Computed values

[PBE+D3] SiC (Cm): average DOS within approximately ±0.2 eV of the Fermi level = 0.190 states/eV per atom
[PBEsol] ScInAlN3 (Imm2), +1.6% uniaxial strain along [001]: mean atomic volume = 10.8 A^3/atom
[PBE0] InScO3 (P6_3/mmc), in the unit cell of InGaO3: theoretical direct gap Eg,dir = 5.105 eV
[PBE] InNiPdSn (P3m1), in the unit cell of AgNiPdSn: average DOS within approximately ±0.2 eV of the Fermi level = 0.608 states/eV per atom, avg. Fermi velocity vF = 4.722 10⁵ m/s
[PBEsol] InGa2AlO6 (R3), uniaxial strain ε = +3% along [1-100]: me* = 0.24 m_0
[PET-OMat-S (machine-learned potential)] ZnCd3Se4 (P-43m): mean atomic volume = 28.2 A^3/atom
[PBEsol] AuSb4 (C2/c): lowest optical phonon frequency at Γ (imaginary shown as negative) = 31.89 cm-1
[PBEsol] Ni6InAs (P4/mmm), (100) plane strained biaxially by +2.4%: mean atomic volume = 12.0 A^3/atom
[HSE06@PBE] BP (P-6m2): theoretical direct gap Eg,dir = 1.242 eV [measured: BP (F-43m): smallest direct gap = 4.25 eV (film, photo- and electroreflectance)]
[PBEsol] SnSi5C6 (P3m1), uniaxial strain ε = -2% along [1-100]: energy difference ΔE with respect to the unstrained lattice = 5.754 meV/atom, uniaxial stress (+ tensile, − compressive) = -8.140 GPa
[vdW-DF2] KScZr2O6 (Pmm2), at a pressure of 12 GPa: mean atomic volume = 13.7 A^3/atom
[PET-MAD-S 1.6 (machine-learned potential)] InGaAlAs3 (P3m1): formation energy = -0.45 eV per atom